Crystal & Symmetry & System & Theory & Atomic volume [Å³ per atom] & measured \\
\hline
beta-KrF2 & P4_2/mnm & at 8 GPa & PET-OMat-S+D3(BJ) (machine-learned potential) & 15.8 & - \\
Au1 C2 Ge1 Mo4 & P-6m2 & - & LDA & 13.2 & - \\
Hf4 N2 O5 & I4cm & - & HISS & 11.6 & - \\
Au1 In4 La12 Pd1 & P-62m & - & PET-OMat-S (machine-learned potential) & 32.3 & - \\
Ba1 Ge3 S4 & Cmmm & - & PBEsol & 22.3 & - \\
Fe1 Mn3 Ni3 & R3m & - & PBEsol & 10.3 & - \\
Be4 Hg2 Se3 Te3 & P3m1 & - & PET-OMat-S (machine-learned potential) & 24.0 & - \\
Ba2 Bi1 O8 Sb3 & Cm & - & r2SCAN+D3(BJ) & 20.3 & - \\
rock-salt LaS & Fm-3m & - & MACE-MPA-0 (machine-learned potential) & 25.4 & volume = 25.08 Å³/atom (diffraction) \\
Al5 As2 B1 N1 P3 & Pm & - & r2SCAN & 17.7 & - \\
Mg2 Mn1 S6 Sc2 & C2/m & - & MACE-MPA-0 (machine-learned potential) & 19.4 & - \\
Ag9 N1 Te3 & Pm-3m & - & WC & 20.5 & - \\
C1 Ge1 Pb1 & I4_1md & - & HSE06 & 20.6 & - \\
Ag2 Cu5 & R-3m & - & PBEsol & 13.0 & - \\
Co1 In2 S4 & I-4 & - & PBEsol & 22.8 & - \\
Ni2 Pd1 Si2 & I4/mmm & at 4 GPa & SevenNet-l3i5 (machine-learned potential) & 12.7 & - \\
Co3CuNi4 & Cm & -1.5% biaxial strain in the (001) plane & EAM (force field) & 10.9 & - \\
Fe1 Ir3 & Pm-3m & +0.75% biaxial strain in the (111) plane & PBEsol & 13.5 & - \\
Al1 Mn1 & Pm-3m & spins up-up-down-down & PBEsol & 12.4 & - \\
Ge1 Li2 S4 Sn1 & Cm & -1% biaxial strain in the (100) plane & HSE06 & 21.3 & - \\
Au2 Mn1 Sn1 & Fm-3m & - & PET-OMat-S (machine-learned potential) & 18.9 & - \\
Mg1 N2 V1 & R-3m & spins alternating (11-20) planes & PBEsol & 9.0 & - \\
Al2 Sn1 Te1 & I-42d & - & PBEsol & 30.0 & - \\
Cs1 K1 Na2 Te2 & P4mm & - & MACE-MPA-0 (machine-learned potential) & 38.3 & - \\